Calculated properties

Task: estimate the HISS result for lutetium cobalt germanide (LuCo2Ge2) (space group I4/mmm, No. 139) (+1.5% axial strain in the [001] direction).
Answer: cell volume per atom 14.9 Å³/atom

Q: What does RPA@PBEsol give for V4FeW3 (space group Im-3m) (remark: doubtful: it includes the strain energy of another functional's geometry)?
A: The formation energy per atom is -0.06 eV/atom.

Q: What does r²SCAN+D3(BJ) give for SrGa2H6 (space group R3m)?
A: The lowest zone-center optical phonon frequency (negative if imaginary) is -453.5 cm⁻¹.

Task: estimate the vdW-DF result for Ca6GeO8 (space group Fm-3m, No. 225) (remark: doubtful: it includes the strain energy of another functional's geometry).
Answer: formation energy per atom -3.04 eV/atom

Q: What does PBEsol give for copper silver boride (Cu2AgB) (space group R3m, No. 160)?
A: The cell volume per atom is 11.7 Å³/atom.

Q: What does r²SCAN+D3(BJ) give for TiMoS3Se (space group P3m1, No. 156) (+2.25% axial strain in the [11-20] direction)?
A: The density of states within about 0.2 eV of the Fermi energy is 0.352 states/eV per atom, the energy difference ΔE with respect to the unstrained lattice is 4.712 meV/atom and the σ (uniaxial, tension positive) is 3.439 GPa.

Q: What does PBEsol give for V2Zn2C (space group R-3m)?
A: The lowest zone-center optical phonon frequency (negative if imaginary) is 91.10 cm⁻¹, the basal-plane resistivity due to electron-phonon scattering at 300 K is 44.62 micro-ohm cm, the phonon-limited resistivity along the c axis at 300 K is 49.26 micro-ohm cm, the λ_e-ph is 0.380 and the 300 K electron mean free path is 3.822 nm.

Task: estimate the PET-MAD-S 1.6 (machine-learned potential) result for Na2Mg2AsSb (space group P4mm, No. 99).
Answer: cell volume per atom 24.9 Å³/atom

Q: What does Stillinger-Weber (force field) give for ordered HgSe0.75Te0.25 (space group Pmm2, No. 25) (remark: without LO-TO splitting)?
A: The top zone-centre optical mode is 213 cm⁻¹.

Q: What does r2SCAN give for barium magnesium fluoride (Ba2MgF6) (space group I4/mmm, No. 139) (remark: doubtful)?
A: The harmonic mean of the directional hole effective masses is 2.792 m0.

Q: What does HSE06 give for tantalum niobium molybdenum phosphide (TaNbMo2P4) (space group Pmm2, No. 25)?
A: The theoretical VBM–CBM gap is 0.00 eV.

Q: What does PBEsol give for BaVSbO6 (space group P312, No. 149)?
A: The compression modulus is 94 GPa.

Task: estimate the HSE06 result for the Nb-Mn-In compound NbMn4In (space group F-43m, No. 216).
Answer: net magnetization 2.33 μB per atom

Q: What does LDA give for potassium yttrium oxide (KYO2) (space group P6_3/mmc, No. 194)?
A: The formation energy per atom is -3.09 eV/atom.

Q: What does PBEsol give for the In-Pd-Ni compound In2PdNi (space group P4/mmm, No. 123) (remark: without LO-TO splitting)?
A: The top zone-centre optical mode is 194 cm⁻¹.

Q: What does PET-OMat-S (machine-learned potential) give for MgSc2SiO6 (space group R-3, No. 148)?
A: The cell volume per atom is 10.2 Å³/atom.

Task: estimate the r2SCAN result for Mg2Ag2Ga2Se3S3 (space group P1, No. 1).
Answer: electron effective mass m* 0.19 m0

Q: What does PBEsol give for LaAuSi (space group Pmmm)?
A: The cell volume per atom is 22.5 Å³/atom.

Q: What does PET-OMAD-S (machine-learned potential) give for Sc2Tl2SSe3 (space group P3m1, No. 156)?
A: The compression modulus is 48 GPa.

Task: estimate the r2SCAN result for NbSi3CGe3 (space group R3m, No. 160).
Answer: cell volume per atom 18.9 Å³/atom

Q: What does DSH give for InB4N5 (space group Imm2, No. 44) (at p = 3 GPa)?
A: The theoretical E_g^dir is 4.159 eV.

Q: What does LAK give for InAl5Sb6 (space group C222)?
A: The theoretical E_g^dir is 1.611 eV.

Task: estimate the optB88-vdW+U result for iridium tungsten oxide (IrWO5) (space group I4mm, No. 107) (remark: doubtful: a missing or small moment may come from starting with too little spin, or none).
Answer: density of states within about 0.2 eV of the Fermi energy 1.107 states/eV per atom and max. atomic spin moment m_s 0.000 μ_B

Task: estimate the MACE-MPA-0 (machine-learned potential) result for mercury telluride (HgTe) (space group P4_2/mnm, No. 136).
Answer: cell volume per atom 39.3 Å³/atom
In the lab, HgTe (F-43m) shows a volume of 33.70 Å³/atom (diffraction).

Q: What does HSE06 give for CaAuCuGe2 (space group I-4m2)?
A: The density of states within about 0.2 eV of the Fermi energy is 0.272 states/eV per atom.

Q: What does GFN1-xTB (tight binding) give for In2PAs (space group R3m) (+3% biaxial strain in the (0001) plane)?
A: The cell volume per atom is 28.2 Å³/atom.

Q: What does PET-OMAD-S+D3(BJ) (machine-learned potential) give for Ag3VSSe3 (space group R3m, No. 160)?
A: The c44 is 15.82 GPa, the isotropic Poisson ratio (VRH) is 0.337, the polycrystalline P-wave velocity is 2.854 km/s, the polycrystalline shear wave velocity is 1.413 km/s and the elastic Debye temperature θ_D is 161.4 K.

Q: What does PET-OMAD-S (machine-learned potential) give for defect chalcopyrite HgAl2Se4 (space group I-4)?
A: The cell volume per atom is 25.3 Å³/atom.
Experiment gives it a volume of 24.99 Å³/atom (diffraction).

Q: What does r2SCAN give for Mn5SbAs4 (space group Immm)?
A: The cell volume per atom is 18.8 Å³/atom.

Q: What does PET-OMat-S (machine-learned potential) give for AgInSn (space group P63mc)?
A: The lowest zone-center optical phonon frequency (negative if imaginary) is 40.61 cm⁻¹.

Q: What does HSE06 give for the Ta-Nb-Au compound TaNb2Au6 (space group R-3m, No. 166) (at p = 6 GPa)?
A: The theoretical VBM–CBM gap is 0.00 eV.

Task: estimate the r2SCAN result for NaLi2F3 (space group I4/mmm) (remark: without LO-TO splitting).
Answer: top zone-centre optical mode 544 cm⁻¹